First-principles data

TaTi3N4 (Pm-3m) by r2SCAN (remark: without LO-TO splitting) -> highest Γ-point phonon frequency 568 cm-1
NH4BAsO4F (Cc) by r2SCAN+rVV10 (remark: without LO-TO splitting) -> highest Γ-point phonon frequency 3497 cm-1
alpha-MnS by r2SCAN (remark: without LO-TO splitting) -> highest Γ-point phonon frequency 206 cm-1 [measured: highest zone-centre phonon = 185 cm⁻¹ (rock salt, infrared reflectance)]
schaurteite (Ca3Ge(SO4)2(OH)6·3H2O) by r2SCAN (remark: without LO-TO splitting) -> highest Γ-point phonon frequency 3610 cm-1
SnHgEuS4 (Ama2) by PBEsol+U (remark: without LO-TO splitting) -> highest Γ-point phonon frequency 373 cm-1
Nb3Sr2RbO10 (P4/mmm) by r2SCAN (remark: has imaginary modes; without LO-TO splitting) -> highest Γ-point phonon frequency 946 cm-1
Ag3Gd2CsSe5 (Cmcm) by r2SCAN+rVV10 (remark: without LO-TO splitting) -> highest Γ-point phonon frequency 190 cm-1
WSc2O6 (P321) by r2SCAN (remark: without LO-TO splitting) -> highest Γ-point phonon frequency 850 cm-1